Simulation summary

[HSE06] AuGeY (P6₃mc, hexagonal): volume per atom = 21 A^3/atom; vs measured: volume = 20.52 Å³/atom (diffraction)